DFT results

According to PBEsol, Zn8SeTe7 [P-4m2, no. 115] has a harmonic average of the effective mass of holes over crystal directions of 0.184 m_0, a Voigt–Reuss–Hill shear modulus of 24.64 GPa, an E_VRH of 63.79 GPa, an elastic modulus C11 of 90.48 GPa and an elastic modulus C12 of 24.04 GPa. At the PET-OMAD-S (machine-learned potential) level, TaMo2AlB8 [P6/mmm, no. 191] shows an incompressibility of 232 GPa. At the LDA level, BaAgBr6 [R-3m, no. 166] (remark: doubtful: it includes the strain energy of another functional's geometry) shows a formation energy from the elements of -1.18 eV/atom. According to HSE06, Mn5Co [P-62m] has an electronic density of states near the Fermi level (within about 0.2 eV) of 0.860 states/eV per atom. According to PBEsol, Zr4CdGa [I422] (+2% uniaxial strain along [110]) (remark: without LO-TO splitting) has a highest-frequency Γ mode without LO–TO splitting of 270 cm-1. At the r2SCAN level, Cs2GeF2Cl4 [I4/mmm, no. 139] (3 GPa) shows a calculated minimum direct band gap of 3.230 eV. According to r2SCAN, Pb3S2Se [I4/mmm, no. 139] (1 GPa) (remark: without LO-TO splitting) has a highest-frequency Γ mode without LO–TO splitting of 189 cm-1. According to HSE06, C15 NbCo2 [Fd-3m, no. 227] has a lowest q = 0 optical phonon frequency ν_opt (minus sign if imaginary) of -98.82 cm-1. According to evGW0@r²SCAN, gallium nitride (GaN) (+2.4% [11-20] uniaxial strain) (remark: doubtful: the result may have an error that comes from the set-up or the analysis) has a calculated minimum direct band gap of 3.231 eV. Experimentally, unstrained GaN (wurtzite, P63mc) has a band gap of 3.4 eV (optical). At the HSE06+D3 level, CdAt2 [R-3m, no. 166] shows a cell parameter a of 4.371 Å, a lattice constant c of 21.66 Å, a calculated density of 7.402 g/cm3, an average nearest-neighbor distance ⟨dNN⟩ of 3.086 Å, a d_min(Cd–first shell) of 3.086 Å and a maximum first-shell Cd–neighbour separation r_max of 3.086 Å. According to PBEsol, Sn2PbSiO8 [C2/m, no. 12] has an incompressibility of 186 GPa. At the LDA level, CaLaRu2Sn2 [P4mm, no. 99] shows a formation energy from the elements of -0.48 eV/atom. At the r2SCAN level, BaGaAl [P4/nmm, no. 129] shows a V/N of 27.9 A^3/atom. According to r2SCAN, Mn2CdHgS3Se [Pm, no. 6] (at the lattice parameters of Zn2CdHgS3Se) (remark: without LO-TO splitting) has a highest-frequency Γ mode without LO–TO splitting of 321 cm-1. According to LDA (VWN), MnPd2O6 [P-31m, no. 162] has a magnetic moment per atom of 0.33 Bohr magnetons per atom. According to r2SCAN, PtCo2Cu3 [P-6m2, no. 187] has a formation energy from the elements of 0.07 eV/atom. According to SevenNet-l3i5+D3(BJ) (machine-learned potential), PNO2F6 [C2/m, no. 12] (remark: doubtful: it relaxed to a cell whose proportions differ from the given one's by over 8%) has a lowest q = 0 optical phonon frequency ν_opt (minus sign if imaginary) of 27.11 cm-1. According to WC, CuAu-ordered copper gallium sulfide (at the lattice parameters of CuAlS2) has a calculated energy gap of 0.51 eV. Measurements on unstrained CuGaS2 (chalcopyrite, I-42d) find a band gap of 2.43 eV (direct). At the r2SCAN level, scandium monoselenide (ScSe) [P-6m2, no. 187] shows a ρ(300 K) of 80.1 μΩ-cm. At the HISS level, AcLuTe3 [Cmcm, no. 63] shows a S-wave velocity of the polycrystalline material of 1.859 km/s and a Debye temperature (elastic) of 189.6 K. According to r2SCAN, BaLaAgS3 [Cmcm] (-3% uniaxial strain along [001]) has a V/N of 26.0 A^3/atom. According to r2SCAN, TiAg2 [I4/mmm, no. 139] has a formation energy from the elements of 0.06 eV/atom. According to HISS, TiPtCu [P4/nmm, no. 129] (at the lattice parameters of TiPtAu) has a calculated energy gap of 0.00 eV. According to LDA, YAgGa2Al [I-4m2, no. 119] has a lowest q = 0 optical phonon frequency ν_opt (minus sign if imaginary) of 66.20 cm-1.